With DFT (r2SCAN), we obtain for MgZn3Se4 (P-43m) a lattice constant a of 5.737 angstrom.
With AM05, we obtain for the (100) facet of rubidium thallium bromide (Rb2TlBr3) (Immm) (9.5 Å film) (remark: doubtful: it includes the strain energy of another functional's geometry) an E_surf of 0.19 J/m2.
Calculations on ordered Ta0.75Nb0.25Ru (I4/mmm) with DFT-PBEsol yield a volume of 15.5 Å³ per atom.
With DFT-PBEsol, we obtain for ordered MgTe0.5S0.5 (Cmmm) a theoretical band-gap energy of 2.20 eV.
With AM05, we obtain for Ge substituting for Ga in Hf3Ta2Ga3 (P63/mcm) (1 in 12) (remark: doubtful: it includes the strain energy of another functional's geometry) a ΔE_sub of -0.78 eV.
Calculations on the neutral V_Mo defect (next to 2 Mo, 4 Ta and 2 W) in intermetallic Ta3W3Mo2 (Amm2) (32-atom cell, from the pure elements) with hybrid DFT (HSE06) (remark: doubtful: it includes the strain energy of another functional's geometry) yield an energy of formation of 4.53 eV.
With PET-OMat-S (machine-learned potential), we obtain for HgZn4STe4 (R3m) an enthalpy of formation of -0.41 eV per atom.
Calculations on a slab model of the (110) surface of intermetallic MnCoPtGa (about 8 Å thick, with Ni for the outermost Co) with DFT-PBEsol yield a WF of 4.80 eV.
With hybrid DFT (HSE06), we obtain for the Cd_Mg defect in ilmenite-type magnesium metatitanate (1 in 8) a lattice constant a of 5.073 angstrom, a unit cell dimension c of 13.98 angstrom, an average distance from the dopant site to its 6 nearest neighbors of 2.254 angstrom and an atomic volume change ΔΩ/Ω_0 of 2.008 %.
Calculations on a neutral Cu vacancy in Ti5CuAl4 (P4/mmm) (40-atom cell, from the pure elements) with DFT-PBEsol yield an energy of formation of 1.81 eV.
Calculations on a neutral H interstitial in ScHf3Ir12 (P4/mmm) (32-atom cell, from the pure elements) with DFT-PBEsol yield an energy of formation of -0.26 eV.
Calculations on the neutral V_Cu defect in intermetallic MgCu2Zn10 (P-1) (26-atom cell, from the pure elements) with hybrid DFT (HSE06) (remark: doubtful: it includes the strain energy of another functional's geometry) yield an energy of formation of 0.55 eV.
Calculations on the (010) facet of ordered Ga0.6Al0.4P0.2As0.8 (Cm) (8.0 Å film) with HISS+SOC yield an E_vac − E_CBM of 3.92 eV.
Calculations on intermetallic PdIn2 (I4/mcm) with WC yield a DOS near E_F (about ±0.4 eV) of 0.420 states/eV per atom.
Calculations on the Se_I defect (site 2 of 8) in 8H-cadmium(II) iodide (P3m1) (1 in 24) with DD-RSH-CAM yield a theoretical width of the largest electronic gap close to E_F of 1.968 eV, a theoretical energy separation between the highest filled and lowest empty states of 1.737 eV, a net spin magnetisation per cell of 1 Bohr magnetons and a maximum spin magnetic moment on a single atom of 0.613 Bohr magnetons. Experimentally, CdI2 (P63mc) has a band gap of 3.2 eV (an indirect gap, at an unstated temperature, by optical absorption, on a single crystal).
Calculations on WMo2S4Te2 (Cm) with r2SCAN+D3(BJ) yield a volume of 20.5 Å³ per atom.
Calculations on the (100) facet of scandium titanium nitride (Sc4TiN4) (I4/m) (13.9 Å film) with DFT (r2SCAN) yield a DOS near E_F (about ±0.2 eV) of 0.483 states/eV per atom.
With hybrid DFT (HSE06), we obtain for Cs2LiAgBr3Cl (P4mm) a median ħω of optical transitions of 9.926 eV.
Calculations on a nanosheet of silver ruthenium bromide (Ag2RuBr6) (R-3) (2 layers) with BEEF-vdW yield a net magnetic moment μ of 0.22 μ_B/atom.
Calculations on Sr2TaNO3 (Cmcm) with MACE-MPA-0 (machine-learned potential) yield an enthalpy of formation of -2.65 eV per atom.
Calculations on Cd substituting for Sc in MgY2ScC (P4/mmm) (1 in 6) with optB88-vdW yield a DOS near E_F (about ±0.4 eV) of 0.840 states/eV per atom.
With DFT (r2SCAN), we obtain for intermetallic Fe2ZnAl (I4/mmm) a DOS near E_F (about ±0.4 eV) of 0.565 states/eV per atom, a spin polarization P close to the Fermi level of -41.58 % and a maximum spin magnetic moment on a single atom of 2.485 Bohr magnetons.
Calculations on the (001) surface of CoCu3Sn6 (P21/c) (18.2 Å film) with DFT (LDA) (remark: doubtful: it includes the strain energy of another functional's geometry) yield an E_surf of 0.98 J/m2.
Calculations on the neutral V_Bi defect (7-fold site) in manganese bismuth telluride (MnBi2Te4) (P-1) (28-atom cell) with DFT (r2SCAN) (remark: not the ground state) yield a net spin magnetisation per cell of 17 Bohr magnetons and a maximum spin magnetic moment on a single atom of 4.477 Bohr magnetons.